| Crystal | Space group | Case | Functional | Remark | Result | observed |
|---|---|---|---|---|---|---|
| LaNiGa2 | Cmmm | +1.5% biaxial strain in the (001) plane | LDA | - | a-axis length 4.221 Å; cell parameter along the b axis 17.51 Å; c-axis length 4.100 Å; density 7.388 g/cm^3; mean NN distance 2.602 Å; distance from nickel to the closest atom in its first coordination shell 2.401 Å | - |
| InGa2As2Sb | Imm2 | - | PET-OMat-S (machine-learned potential) | - | E_f -0.21 eV atom⁻¹ | - |
| chalcopyrite CuAlS2 | I-42d | - | LDA | - | calculated E_gap 1.93 eV | band gap = 3.45 eV |
| YSc4InN6 | Cm | - | AM05 | - | effective mass of electrons 0.27 m_e | - |
| MnBiTe3 | C2/m | - | vdW-DF-C09 | - | net spin moment 0.00 Bohr magnetons per atom | - |
| LuLaRu6Si4 | P6/mmm | - | PW91 | doubtful | mean density of states in a window of roughly ±0.4 eV centred on EF 0.812 states/eV per atom | - |
| CsCu2Cl3 | Cmcm | - | PET-OMat-S (machine-learned potential) | - | lowest zone-center optical phonon frequency (negative if imaginary) -59.42 cm⁻¹ | - |
| K2NCl | P-6m2 | - | PBE | - | E_f -0.88 eV atom⁻¹ | - |
| ZrPtS4 | P2/m | -4.5% uniaxial strain along [010] | r²SCAN | - | calculated Eg (direct) 0.936 eV | - |
| alpha-cristobalite GeO2 | P41212 | - | revPBE | - | cell volume per atom 16.0 Å3/atom | GeO2 (P42/mnm): volume = 9.20 Å³/atom (diffraction) |
| Pt3PdGe2Si2 | Pm | +2% biaxial strain in the (001) plane | PBEsol | - | longest Ge–X distance (X = first-shell neighbor) 3.024 Å; εzz (z normal to the (001) plane) -2.083 % | - |
| GeSb2Se4 | I-4m2 | - | PBEsol | - | E_f -0.17 eV atom⁻¹ | - |
| w-BN | P63mc | -1% uniaxial strain along [0001] | PET-MAD-S 1.6+D3(BJ) (machine-learned potential) | - | cell volume per atom 5.8 Å3/atom | unstrained BN (F-43m): volume = 5.91 Å³/atom (diffraction) |
| Li3NbS4 | P-43m | +2.25% biaxial strain in the (001) plane, other dimensions held | PBEsol | doubtful | effective mass of electrons 1.90 m_e | - |
| CuCrS2 | R3m | +1% biaxial strain in the (0001) plane | r²SCAN | - | a-axis length 3.547 Å; c-axis length 18.23 Å; density 4.506 g/cm^3; mean NN distance 2.286 Å; distance from sulfur to the closest atom in its first coordination shell 2.189 Å; longest S–X distance (X = first-shell neighbor) 2.510 Å | unstrained CuCrS2 (rhombohedral, R3m): a = 3.483, c = 18.72 Å |
| Ge5SiN8 | I-4 | - | MACE-MPA-0+D3(BJ) (machine-learned potential) | without LO-TO splitting | highest-frequency Γ mode without LO–TO splitting 855 cm⁻¹ | - |
| As2S3 | - | sheet | r²SCAN | - | E_vac − E_VBM 5.75 eV | - |
| α-TiO | - | -1% biaxial strain in the (001) plane | LDA | - | cell volume per atom 10.1 Å3/atom | unstrained TiO (C2/m): volume = 10.80 Å³/atom (diffraction) |
| Pb2HgSe3 | Immm | - | PBE | - | cell volume per atom 28.2 Å3/atom | - |
| NaAu2 | Fd-3m | - | PBEsol | - | density 11.68 g/cm^3; mean NN distance 2.915 Å; a-axis length 7.797 Å; average distance from the Au site to its 6 nearest neighbors 2.757 Å | a = 7.81 Å (Cu2Mg type (C15)) |
| HfZrGe2O8 | P422 | +1.2% biaxial strain in the (001) plane | PBEsol | - | a-axis length 5.159 Å; c-axis length 4.658 Å; density 7.273 g/cm^3; mean NN distance 1.864 Å; distance from germanium to the closest atom in its first coordination shell 1.796 Å; longest Ge–X distance (X = first-shell neighbor) 1.796 Å | - |
| RbSrLaTeO6 | F-43m | - | GW (G0W0 from PBE) | - | calculated Eg (direct) 5.074 eV | - |
| TaW2Mo2C5 | P3m1 | P3m1 order with 7% unlike pairs | revPBE | doubtful: it includes the strain energy of another functional's geometry | E_f -0.20 eV atom⁻¹ | - |
| Y2HfTiO7 | Cm | -3% biaxial strain in the (010) plane, other dimensions held | LDA+U | - | orientationally averaged effective hole mass (harmonic average) 1.436 m_e | - |